DFT results

K₃Sc₃Se₂STe₃ [Cm, monoclinic], uniaxial strain ∥ [100]: +1.6%, transverse dimensions constant by r²SCAN+SOC -> computed smallest direct gap 1.468 eV
BNbO₄ [I4̄, tetragonal], at the lattice parameters of BVO₄ by HSE06 -> computed smallest direct gap 6.180 eV
rhombohedral Al4C3 [R-3m], +2% biaxial strain in the (10-10) plane by HSE06 -> computed smallest direct gap 2.850 eV
InAl₃P₃As [R3m, rhombohedral] by HSE06 -> computed smallest direct gap 2.641 eV
SnFBr [C2/m, monoclinic], 4 GPa by DD-PBE0 -> computed smallest direct gap 3.039 eV
RbSbO2 [C2/c], on the lattice of CsSbO2 by HSE06 -> computed smallest direct gap 3.286 eV
FeSi-type RuSi [P2₁3, cubic], uniaxial strain ∥ [110]: +1%, transverse dimensions constant by HSE06 -> computed smallest direct gap 0.866 eV, energy relative to the unstrained cell 1.712 meV/atom, uniaxial stress, positive in tension 4.216 GPa; vs experiment: unstrained RuSi (P213): band gap = 0.26 eV (electrical transport)
InGaY₂N₄ [R3m, rhombohedral], ε_[112̄0] = +1.2%, uniaxial by PBEsol -> computed smallest direct gap 0.769 eV
chalcopyrite CuBSe2 [I-42d], -3% uniaxial strain along [001] by CAM-B3LYP -> computed smallest direct gap 5.090 eV
MgCN2 [I-42d] by SCAN -> computed smallest direct gap 4.801 eV
InGa2Al3Sb6 [P3m1], at 2 GPa by HSEsol -> computed smallest direct gap 0.911 eV
HfSnO4 [Cmmm], -2.25% biaxial strain in the (100) plane by AM05 -> computed smallest direct gap 2.572 eV
PbGeO₄ [Pnc2, orthorhombic], at the lattice parameters of SnGeO₄ by r²SCAN -> computed smallest direct gap 1.362 eV
TiSnS₄ [I4̄, tetragonal] by evGW0@PBEsol -> computed smallest direct gap 2.991 eV
Pb₂Ge₂STe₃ [R3m, rhombohedral] by r²SCAN -> computed smallest direct gap 1.051 eV
Y2W2O9 [P-1] by optB88-vdW -> computed smallest direct gap 2.972 eV
Ge₃S₅Se [Cm, monoclinic], biaxially strained by +3% in the (001) plane by SCAN+rVV10 -> computed smallest direct gap 0.477 eV
MgSbO₃ [R3̄, rhombohedral], at the lattice parameters of MgBiO₃ by HISS+SOC -> computed smallest direct gap 3.323 eV
wurtzite GaN [P6₃mc, hexagonal], ε_[11̄00] = +2.4%, uniaxial by B3LYP -> computed smallest direct gap 3.405 eV; vs experiment: unstrained GaN (hexagonal, P63mc): band gap = 3.5 eV (0 K)
CsRbZnSe [F4̄3m, cubic] by r²SCAN+D3(BJ)-ATM -> computed smallest direct gap 2.242 eV
CaAg2Se2 [P-3m1] by PBEsol -> computed smallest direct gap 0.481 eV
cubic Hf₃N₄ [I4̄3d, cubic] by PBEsol -> computed smallest direct gap 1.022 eV; vs experiment: band gap = 1.8 eV (cubic (c-Hf3N4))
Ti2Pd2GeSi [R3m], -1.2% biaxial strain in the (0001) plane by LDA -> computed smallest direct gap 1.222 eV
LaFClI [R3m, rhombohedral] by HISS -> computed smallest direct gap 4.494 eV